Computed values

formula & symmetry & case & method & remark & result & lab value \\
\hline
L21 ZnCo2Ge & - & - & PBEsol & - & net magnetic moment 0.00 μB per atom & - \\
Sc2CoNiO6 & P4mm & - & PBE & doubtful: it includes the strain energy of another functional's geometry & formation energy -2.00 eV per atom & - \\
VNbAs2Cl2 & P2/m & +1% biaxial strain in the (010) plane & PBEsol & - & lattice constant a 5.968 Å; lattice constant b 3.247 Å; lattice constant c 6.545 Å; density 5.240 g/cm³; mean distance to the nearest neighbour 2.452 Å; shortest distance from Cl to its first shell of neighbours 2.382 Å & - \\
beta-Sn3N4 & P63/m & +1.5% uniaxial strain along [0001] & PBE & - & mean transverse strain -0.411 % & - \\
Mo2S3Se & P3m1 & -1% uniaxial strain along [0001] & vdW-DF-cx & - & calculated band gap 0.69 eV & Mo2S3Se (alloy, P63/mmc): optical gap = 1.79 eV (1 layer, photoluminescence) \\
SrTiO3 & P4mm & at a pressure of 5 GPa & PBEsol & - & volume 11.5 Å³ per atom & SrTiO3 (Pm-3m) at ambient pressure: volume = 11.91 Å³/atom (diffraction) \\
GeBi2Se2Te2 & Imm2 & - & PBEsol & - & volume 30.1 Å³ per atom & - \\
In2Ga4PAs5 & Pm & +2.4% biaxial strain in the (001) plane & PBE & - & volume 26.0 Å³ per atom & - \\
CsBr & Fm-3m & at the lattice parameters of RbBr & HSE06 & - & calculated smallest direct gap 5.907 eV & unstrained CsBr (Pm-3m): band gap = 7.5 eV (mean value) \\
Ga3Li & Pm-3m & biaxial ε∥ = -2.4%, (111) plane & PBE & - & density of states within about 0.2 eV of the Fermi level 0.360 states/eV per atom; energy relative to the unstrained cell 4.610 meV/atom; mean in-plane stress, positive in tension -2.251 GPa & - \\
A-site-ordered spinel CuInCr4S8 & - & - & LDA & doubtful: it includes the strain energy of another functional's geometry & formation energy -0.68 eV per atom & - \\
Mg2GaVP4 & I-4 & biaxial ε∥ = +2%, (100) plane & r²SCAN & - & energy relative to the unstrained cell 4.074 meV/atom; mean in-plane stress, positive in tension 1.482 GPa & - \\
ReSeTe & - & 2D sheet & LDA & doubtful & work function 3.57 eV & - \\
Ca4Mg7Zn & Amm2 & - & MACE-MPA-0 (machine-learned potential) & - & bulk modulus 31 GPa & - \\
Sn3SSe2 & P-3m1 & - & LDA (VWN) & - & calculated band gap 0.00 eV & - \\
MgCdSe2 & R3m & - & PBEsol & - & lowest optical phonon at the zone centre (negative if imaginary) 42.39 cm⁻¹ & - \\